DFT results

crystal & symmetry & system & method & remark & volume [Å³ per atom] & experiment \\
\hline
Hg2Zn3Te5 & I-4m2 & biaxially strained by +1.5% in the (001) plane & GGA-PBEsol & - & 30.9 & - \\
Cu4AgAl5 & P4/mmm & +1.2% uniaxial strain along [110] & r²SCAN & - & 13.7 & - \\
MoTiSe4 & C2/m & - & rev-vdW-DF2 & - & 20.7 & - \\
KNaPuCl6 & Cm & - & MACE-MPA-0 (machine-learned potential) & - & 33.8 & - \\
Ba2IrO4 & I4/mmm & +1% biaxial strain in the (001) plane & HSE & - & 15.4 & - \\
Ca2FeMoO6 & P4/mmm & - & GGA-PBEsol & doubtful & 11.5 & Ca2FeMoO6 (P21/c): volume 11.52 Å³/atom (diffraction) \\
CaSr3Pd & I4mm & - & PET-MAD-S 1.6 (machine-learned potential) & - & 43.7 & - \\
Pt7Pb & Fm-3m & biaxially strained by +2% in the (110) plane & r²SCAN & - & 16.5 & - \\
Pb2NbIrO6 & P4/mmm & P4/mmm ordered phase, 33% dissimilar pairs & GGA-PBEsol & - & 12.9 & - \\
TeAsI & C2/m & - & sX-LDA & - & 30.0 & - \\
Ba2Ca2Zn2AsPBi2 & Cm & at 6 GPa & HSE & - & 26.4 & - \\
GeSi5C6 & P-4m2 & - & PET-MAD-S 1.6 (machine-learned potential) & - & 10.6 & - \\
TaNb3Mo3Al & R3 & biaxially strained by +0.75% in the (11-20) plane & r²SCAN & - & 16.9 & - \\
α-tetrathiafulvalene (C6H4S4) & - & biaxially strained by +0.5% in the (001) plane & PET-OMAD-S+D3(BJ) (machine-learned potential) & - & 12.4 & unstrained C6H4S4 (P21/c): volume 14.38 Å³/atom (290 K, diffraction) \\
CsPtF6 & R-3m & -2% strain applied along the [1-100] axis & PET-MAD-S 1.6 (machine-learned potential) & - & 18.2 & - \\
CaCuOS & P6_3mc & - & TM & - & 16.3 & - \\